Task: estimate the HSE06+D3 result for a 2D slab of SnZnS₂ in #8 (thickness of 3 layers).
Answer: calculated smallest direct gap 2.906 eV

Task: estimate the LDA result for the LaScAl₂O₆(100) surface in #44 (film 10.6 angstroms in thickness) (remark: doubtful: the cells may differ in a second way, such as a distortion that only some of them made, so their differences needn't come from the stated change).
Answer: calculated smallest direct gap 3.475 eV

Q: What does HISS give for SrZnOTe in #186?
A: The calculated smallest direct gap is 3.199 eV and the hole conductivity effective mass (directional harmonic mean) is 0.336 m₀.

Q: What does TM give for a 2D slab of ordered Sn₀.₅Ge₀.₅Se in #14 (thickness of 2 layers)?
A: The calculated smallest direct gap is 1.357 eV.

Q: What does r2SCAN+rVV10 give for the PbB₂Se₄(100) surface in #97 (film 7.4 angstroms in thickness)?
A: The calculated smallest direct gap is 1.967 eV.

Q: What does HSE06 give for the MgCd₂STe₂(010) surface in #8 (film 6.6 angstroms in thickness)?
A: The calculated smallest direct gap is 2.761 eV.

Q: What does HSE06 give for the Tl₂TiO₃(100) surface in #62 (film 18.9 angstroms in thickness) (remark: doubtful: the cells may differ in a second way, such as a distortion that only some of them made, so their differences needn't come from the stated change)?
A: The calculated smallest direct gap is 3.073 eV.

Q: What does HSE06+D3 give for a 2D slab of Hf₂ZrS₄Te₂ in #12 (number of layers: 1)?
A: The calculated smallest direct gap is 0.778 eV.

Task: estimate the HSE12s result for the lithium peroxide(110) surface in #62 (film 7.9 angstroms in thickness).
Answer: calculated smallest direct gap 4.559 eV
In experiments on bulk LiO (P63/mmc), the optical gap is 3.0 eV (powder, 295 K, UV/Vis diffuse reflectance).

Task: estimate the PBEsol result for Sr₅N₂S₂ in #12.
Answer: calculated smallest direct gap 0.885 eV

Task: estimate the HISS result for the (11-20) surface of Cd4ZnS5 in R3m (8.1 Å film).
Answer: calculated smallest direct gap 3.205 eV

Q: What does LDA give for a (001)-oriented film of RbNaMgO₂ (approximately 9 Å thick, indexed in the ordered unit cell, with K on the outermost Rb sites)?
A: The calculated smallest direct gap is 1.665 eV.

Task: estimate the HSEsol result for Ba₂Zr₃O₈ in #12.
Answer: calculated smallest direct gap 5.660 eV

Task: estimate the HSE06 result for the (010) surface of Sc2PtSn in P21/m (4.4 Å film).
Answer: calculated smallest direct gap 0.213 eV

Task: estimate the HSE06 result for CaYO2Cl in C2/m.
Answer: calculated smallest direct gap 5.549 eV

Q: What does LDA give for a (100)-oriented film of CsBi₂F₇ (approximately 7 Å thick, indexed in the ordered unit cell, with Br on the outermost F sites)?
A: The calculated smallest direct gap is 3.254 eV.

Q: What does HSE06 give for the strontium hexafluorogermanate(112̄0) surface in #166 (film 7.1 angstroms in thickness)?
A: The calculated smallest direct gap is 8.474 eV.

Q: What does TASK give for the CsNaPo(100) surface in #129 (film 10.7 angstroms in thickness) (remark: doubtful: the result may have an error that comes from the set-up or the analysis)?
A: The calculated smallest direct gap is 3.277 eV.

Task: estimate the HSE06 result for the Al₄N₂PAs(112̄0) surface in #156 (film 5.3 angstroms in thickness).
Answer: calculated smallest direct gap 2.278 eV

Q: What does HSE12s+SOC give for Na3Bi in P-3c1 (remark: doubtful: the gap is so narrow that the bands may be crossed or inverted)?
A: The calculated smallest direct gap is 0.205 eV.
When Na3Bi (monolayer (single triple layer), (001) oriented, P63/mmc) is measured, the band gap is 0.44 eV (monolayer, film, 5 K, scanning tunnelling spectroscopy).

Task: estimate the HSE06 result for the YAgS₂(100) surface in #5 (film 16.6 angstroms in thickness).
Answer: calculated smallest direct gap 2.569 eV

Q: What does HISS give for the CdGaNO(100) surface in #29 (film 11.6 angstroms in thickness)?
A: The calculated smallest direct gap is 2.480 eV.

Task: estimate the EV93 result for a 2D slab of InGaSe₃ in #12 (thickness of 2 layers).
Answer: calculated smallest direct gap 1.382 eV

Q: What does N12-SX give for the BaCaPb(001) surface in #129 (film 8.4 angstroms in thickness)?
A: The calculated smallest direct gap is 0.520 eV.